| compound | symmetry | case | method | remark | result | experiment |
|---|---|---|---|---|---|---|
| Co3PtCu4 | P2/m | under biaxial strain of -1.6% in the (001) plane | r2SCAN | - | atomic volume 12 Å³ per atom | - |
| Ti5Mo3C2N2 | C2 | sheared by +6.75% between the [100] and [010] axes | PET-MAD-S 1.6 (machine-learned potential) | - | E(ε) − E(0) 18.67 meV per atom; shear stress 7.149 GPa | - |
| TiReS3Se | R3m | - | rVV10 | without LO-TO splitting | highest phonon wavenumber at q = 0 (without LO–TO splitting) 383 cm^-1 | - |
| Ca2Pt2Zn | Immm | - | PBEsol | - | electronic DOS in a window of about ±0.2 eV centered on the Fermi energy 0.408 states/eV per atom; polycrystalline shear modulus in the Voigt-Reuss-Hill approximation 37.84 GPa; Hill-averaged Young's modulus 99.40 GPa; ν_VRH 0.314; polycrystalline longitudinal sound velocity 3.999 km/s; transverse wave speed cT in a polycrystalline solid 2.084 km/s | - |
| Cl (chlorine) | Cmce | uniaxial [100] strain of +1.5% | rev-vdW-DF2 | - | atomic volume 26 Å³ per atom | unstrained Cl (Cmce): volume = 28.86 Å³/atom (113 K, diffraction) |
| La6FeCoSn2 | I4mm | uniaxial [100] strain of -1% | optB88-vdW | - | calculated band gap Eg 0.0 eV | - |
| LiMgPtPb | F-43m | - | MACE-MPA-0 (machine-learned potential) | - | lowest zone-center optical phonon frequency (negative if imaginary) 94.50 cm^-1 | - |
| Ca2PtO4 | Cmmm | at p = 3 GPa | r2SCAN | - | atomic volume 14 Å³ per atom | - |
| SnBe3S3Se | Pmm2 | - | WC | doubtful: the gap is so narrow that the bands may be inverted | me* 0.62 m0 | - |
| Rb3K3Cd6AsP5 | P31m | - | HSE06 | - | calculated band gap Eg 0.9 eV | - |
| ZnSnP14 | Pnma | +3% [010] uniaxial strain, lateral dimensions fixed | WC | - | E(ε) − E(0) 8.944 meV per atom; applied uniaxial stress (σ > 0 for tension) 4.735 GPa | - |
| NaBSe2 | I-42d | - | PBEsol | - | E_form -0.5 eV/atom | - |
| Sb7AlN4P4 | P3m1 | - | PBEsol | - | E_form 0.3 eV/atom | - |
| Rb2Se5 | C2/m | - | r²SCAN+D3(BJ) | - | harmonic mean of the directional hole effective masses 0.494 m0 | - |
| B20 cobalt monogermanide | - | under biaxial strain of -1.2% in the (001) plane | r2SCAN | - | atomic volume 12 Å³ per atom | - |
| CsOsF6 (cesium hexafluoroosmate(V)) | R-3m | - | SevenNet-l3i5 (machine-learned potential) | - | atomic volume 19 Å³ per atom | - |
| YScS | P4/nmm | - | SG4 | - | electronic DOS in a window of about ±0.2 eV centered on the Fermi energy 0.698 states/eV per atom; polycrystalline shear modulus in the Voigt-Reuss-Hill approximation 58.79 GPa; Hill-averaged Young's modulus 143.7 GPa; elastic stiffness c11 147.0 GPa; elastic stiffness c12 75.28 GPa; elastic stiffness c13 41.98 GPa | - |
| Ba2VInAl2S8 | P-42m | - | PET-OMat-S (machine-learned potential) | - | elastic stiffness c44 13.38 GPa; ν_VRH 0.270; polycrystalline longitudinal sound velocity 3.960 km/s; transverse wave speed cT in a polycrystalline solid 2.224 km/s; Debye temperature (elastic) 243.2 K | - |
| CaGaSbS | R3m | - | LDA | doubtful: it includes the strain energy of another functional's geometry | E_form -0.9 eV/atom | - |
| AuCu3-type lanthanum tristannide | - | - | PBEsol | - | bulk modulus B 63 GPa | bulk modulus = 51.5 GPa (295 K, from elastic constants of the neutron phonon dispersion) |
| Fe6PtNi2 | P-3m1 | - | PBEsol | - | E_form 0.1 eV/atom | - |
| Sc2FeVO6 | R3 | under biaxial strain of -2.4% in the (0001) plane | optB86b-vdW | - | electronic DOS in a window of about ±0.2 eV centered on the Fermi energy 0.953 states/eV per atom; spin polarization near EF -2.19 %; largest atomic spin magnetic moment 3.355 μB | - |
| Nb11W | Immm | uniaxial [010] strain of -0.75% | r2SCAN | - | lattice parameter along the a axis 4.669 Å; b-axis length 9.233 Å; length of lattice vector c 9.908 Å; ρ 9.376 g/cc; average nearest-neighbor distance 2.814 Å; shortest W–neighbor distance in the first coordination shell 2.793 Å | - |
| GeSiO4 | P-421m | - | LAK | - | calculated direct gap Eg,dir 4.094 eV | - |
| LaGeTaO6 | P4_2nm | - | r2SCAN | - | E_form -2.8 eV/atom | - |
| Hg3Mg5S7Se | P3m1 | - | BEEF-vdW | - | me* 0.17 m0 | - |
| V7Cu | I4/mmm | - | optB88-vdW | - | electronic DOS in a window of about ±0.2 eV centered on the Fermi energy 1.273 states/eV per atom | - |
| B4N3P | Amm2 | - | r²SCAN0 | - | atomic volume 7 Å³ per atom | - |
| WMoSi4C6 | P3m1 | - | SevenNet-0 (machine-learned potential) | - | atomic volume 11 Å³ per atom | - |
| ScNi2 | Fd-3m | - | LDA (VWN) | - | electronic DOS in a window of about ±0.2 eV centered on the Fermi energy 0.724 states/eV per atom | - |
| TaPd3Si5 | Imm2 | - | MS-PBEl | doubtful: it includes the strain energy of another functional's geometry | E_form -0.1 eV/atom | - |
| MnFe2PdPt2 | P4mm | - | HSE06 | not the ground state; doubtful: the cell isn't fully relaxed | electronic DOS in a window of about ±0.2 eV centered on the Fermi energy 0.326 states/eV per atom; spin polarization near EF -45.05 %; largest atomic spin magnetic moment 4.428 μB | - |